formula & symmetry & system & theory & remark & result & observed \\
\hline
Ni$_{2}$Sc$_{2}$Sn & #127 & (100) face, 7.1 Å thick & r2SCAN meta-GGA & - & electronic DOS in a window of about ±0.2 eV centered on the Fermi energy 0.657 states/eV per atom & - \\
WMoS2Se2 & Cm & sheet, 2 layers & TPSS & doubtful & E$_{vac}$ − E$_{CBM}$ 3.95 eV & - \\
AlSb$_{2}$Sc & #160 & - & HSE06 hybrid DFT & - & calculated smallest direct gap 1.967 eV & - \\
BaCaSb$_{4}$ & #6 & - & DFT (PBEsol) & - & electronic DOS in a window of about ±0.4 eV centered on the Fermi energy 0.297 states/eV per atom & - \\
rutile O$_{2}$V & - & (001) face, 5.6 Å thick & DFT-LDA & doubtful: it includes the strain energy of another functional's geometry & E$_{surf}$ 1.66 J/m^2 & - \\
α-quartz SiO2 & P3221 & - & Vashishta (force field) & - & volume 12.6 A^3/atom & volume 12.56 Å³/atom (diffraction) \\
rutile GeO$_{2}$ & - & (110) face, 15.6 Å thick & HSE06 hybrid DFT & - & E$_{vac}$ − E$_{CBM}$ 5.66 eV & - \\
TiNbSi4 & F222 & - & DFT (PBEsol) & - & electronic DOS in a window of about ±0.4 eV centered on the Fermi energy 0.275 states/eV per atom & - \\
MgTe$_{2}$Zn & #26 & (110) face, 7.8 Å thick & DFT (PBE) & - & VBM depth below vacuum 5.54 eV & - \\
MnP-type GePd & - & (010) face, 3.6 Å thick & DFT (PBEsol) & - & E$_{surf}$ 1.15 J/m^2 & - \\
BiSbTe$_{3}$ & #160 & nanosheet, 3L & HSE06+D3(BJ) & doubtful & VBM depth below vacuum 5.03 eV & - \\
MgO$_{3}$S$_{2}$Zn$_{4}$ & #8 & - & r2SCAN meta-GGA & - & volume 14.6 A^3/atom & - \\
NiPS$_{4}$ & #12 & - & rVV10 & - & cell parameter a 10.81 Å; lattice parameter b 7.327 Å; c lattice constant 5.904 Å; calculated density 3.094 g/cc; mean NN distance 2.109 Å; conventional unit cell angle β 90.70 ° & - \\
CsTlClI & P4mm & (110) surface, 10.5 Å film & DFT (PBEsol) & doubtful: it includes the strain energy of another functional's geometry & E$_{surf}$ 0.11 J/m^2 & - \\
A15 GeNb$_{3}$ & - & - & DFT (PBEsol) & - & cell parameter a 5.099 Å & a = 5.152 Å (A15, neutron irradiated to 0.75e19 n/cm2, disordered, X-ray diffraction) \\
BP & P63/mmc & sheet, 3 layers & DFT (PBE) & - & E$_{vac}$ − E$_{CBM}$ 4.85 eV & - \\
NbSe$_{8}$W$_{3}$ & #187 & neutral W on the Se site (W$_{\mathrm{Se}}$) (site 2 of 4), periodic cell with 36 atoms & r²SCAN+rVV10 & - & average displacement of first-nearest-neighbor atoms away from the defect site -0.195 Å; maximum displacement of a host atom from its unrelaxed position 0.201 Å & - \\
C$_{2}$GeSi & #187 & Ga dopant on a Ge site (Ga$_{\mathrm{Ge}}$), 1 out of 9 & PET-OMat-S+D3(BJ) (machine-learned potential) & - & substitution energy 0.77 eV & - \\
GeSe$_{4}$Sn & #14 & - & r2SCAN meta-GGA & - & electronic DOS in a window of about ±0.4 eV centered on the Fermi energy 0.194 states/eV per atom & - \\
cristobalite-type AsBO$_{4}$ & - & - & DFT (PBE) & - & calculated largest energy gap near the Fermi level 4.787 eV; calculated E$_{gap}$ (HOMO-LUMO) 4.787 eV & - \\
scheelite-type O$_{4}$PbW & - & (001) face, 6.1 Å thick & DFT (PBE) & - & E$_{vac}$ − E$_{CBM}$ 3.68 eV & - \\
S$_{4}$TaW & - & vanadium dopant on a Ta site in a sheet, 1 out of 6 & DFT (PBE) & doubtful: it includes the strain energy of another functional's geometry & substitution energy 0.62 eV & - \\
Sb3Ga3P2As4 & Cm & - & MACE-MPA-0 (machine-learned potential) & - & E$_{f}$ -0.07 eV atom⁻¹ & - \\
α-N$_{4}$Si$_{3}$ & - & neutral interstitial Si (Si$_{\mathrm{i}}$), 28-atom supercell, N-rich conditions & DFT (PBE) & - & ΔE$_{f}$ 8.38 eV & - \\